Simulation summary

Crystal  Symmetry  System  lab value  Method  Remark  Result
Mn3S2Te2Zn  R3m, No. 160  -  -  DFT-PBEsol  not the ground state  energy of formation -0.21 eV/atom
Hf2TaAlC4  Pmmm  -  -  DFT-PBEsol  -  bulk modulus 252 GPa
wurtzite InN  P63mc  +3% uniaxial strain along [1-100]  -  GFN1-xTB (tight binding)  -  energy relative to the unstrained cell 4.040 meV/atom; uniaxial stress, positive in tension 2.500 GPa
scheelite CaO4W  -  -  electronic permittivity = 3.5 (single crystal, along c), refractive index = 1.92 (scheelite, at 589 nm, mean index), size of the birefringence = 0.016 (scheelite, single crystal, at 589 nm)  DFT-r2SCAN  -  lowest optical phonon at the zone centre (negative if imaginary) 84.74 cm⁻¹; mean electronic relative permittivity 3.605; long-wavelength refractive index (mean over directions) 1.899; birefringence (extraordinary less ordinary index) 0.012
HfSSe3Sn  P3m1, No. 156  -  -  r2SCAN+D3(BJ)  -  energy of formation -1.03 eV/atom
Lu2N  I41/amd, No. 141  -  -  PET-OMat-S (machine-learned potential)  -  energy of formation -1.17 eV/atom
γ-CuI  -  -  volume = 27.74 Å³/atom (diffraction)  DFT-HSE06  -  volume 28.3 Å³/atom
Na2Au2Ba2TeSe3  P1  -  -  PET-OMat-S (machine-learned potential)  -  bulk modulus 26 GPa
rhombohedral Al4C3  -  +3% uniaxial strain along [11-20], other dimensions held  -  PET-MAD-S 1.6 (machine-learned potential)  -  energy relative to the unstrained cell 9.473 meV/atom; uniaxial stress, positive in tension 8.557 GPa
NaCuC2  P4/mmm  -  -  DFT-r2SCAN  -  theoretical smallest direct gap 1.137 eV
Mg2CdZnO4  P-4m2  -0.5% uniaxial strain along [001]  -  M06-SX  -  theoretical smallest direct gap 3.192 eV
N3YZr2  P-3m1, No. 164  -  -  optB86b-vdW+U  -  density of states within about 0.2 eV of the Fermi level 0.272 states/eV per atom